We ran DFT-r2SCAN on eta-Ti3N2 (R-3m) and found that its volume is 11 Å³/atom.
We ran DFT-r2SCAN on NaBiS2 (I41/amd) and found that its volume is 23 Å³/atom.
When N1 Nb1 Ta2 (P4/nmm) is calculated with DFT-r2SCAN, the volume is 14 Å³/atom.
Experiment gives Cs1 Nd1 Te3 Zn1 (Cmcm) a volume of 36.83 Å³/atom (153 K, diffraction). We ran r2SCAN+rVV10 on Cs1 Nd1 Te3 Zn1 (Cmcm) and found that its volume is 37 Å³/atom.
We ran r2SCAN+rVV10 on W2CuAl5 (P4/mmm) and found that its volume is 14 Å³/atom.
We ran r2SCAN+rVV10 on O4 Sn1 Zr1 (C2/c) and found that its volume is 11 Å³/atom.
We ran DFT-r2SCAN on C32 Hf16 O1 Ti16 (R3m) (nonmagnetic calculation) and found that its volume is 11 Å³/atom.
When Bi2 K2 Pb1 (C2/m) is calculated with r2SCAN+rVV10, the volume is 38 Å³/atom.
When Ag2 S4 Si1 Sr1 (I-42m) is calculated with DFT-r2SCAN, the volume is 22 Å³/atom.
We ran DFT-r2SCAN on Ge2 O1 Sr4 (P2_1/m) and found that its volume is 30 Å³/atom.
We ran DFT-r2SCAN on Hf1 Se1 (Fm-3m) and found that its volume is 20 Å³/atom.
When LiScGeO4 (Pnma) is calculated with DFT-r2SCAN, the volume is 11 Å³/atom.
When TaV2C (Cmcm) is calculated with r2SCAN+rVV10, the volume is 12 Å³/atom.
Experiment gives Cs2 P3 (Fmmm) a volume of 35.29 Å³/atom (diffraction). We ran r2SCAN+rVV10 on Cs2 P3 (Fmmm) and found that its volume is 35 Å³/atom.
Measurements on Li2CaSiO4 (I-42m) find a volume of 10.33 Å³/atom (diffraction). We ran r2SCAN+rVV10 on Li2CaSiO4 (Pmn21) and found that its volume is 11 Å³/atom.
When Ba8 Ga16 O41 Sr8 (P1) (nonmagnetic calculation) is calculated with DFT-r2SCAN, the volume is 15 Å³/atom.
When Ga8 Nb7 O32 Sb1 (Cm) is calculated with r2SCANh, the volume is 12 Å³/atom.
We ran DFT-r2SCAN on CrNi3Sb4 (P-3m1) and found that its volume is 18 Å³/atom.
Measurements on B1 Pd3 Yb1 (Pm-3m) find a volume of 13.66 Å³/atom (diffraction). We ran DFT-r2SCAN on B1 Pd3 Yb1 (Pm-3m) and found that its volume is 16 Å³/atom.
When Ac1 C2 (I4/mmm) is calculated with r2SCAN+rVV10, the volume is 19 Å³/atom.
We ran DFT-r2SCAN on Co2PdNb4S12 (C2/m) and found that its volume is 20 Å³/atom.
We ran DFT-r2SCAN on Mg1 S4 Zn3 (P-43m) and found that its volume is 20 Å³/atom.
Measurements on TbNbO4 (C2/c) find a volume of 12.99 Å³/atom (296 K, diffraction). We ran r2SCAN+rVV10 on terbium orthoniobate (TbNbO4) (P2/c) and found that its volume is 12 Å³/atom.
We ran DFT-r2SCAN on Fe3 Ni1 (P4/mmm) and found that its volume is 12 Å³/atom.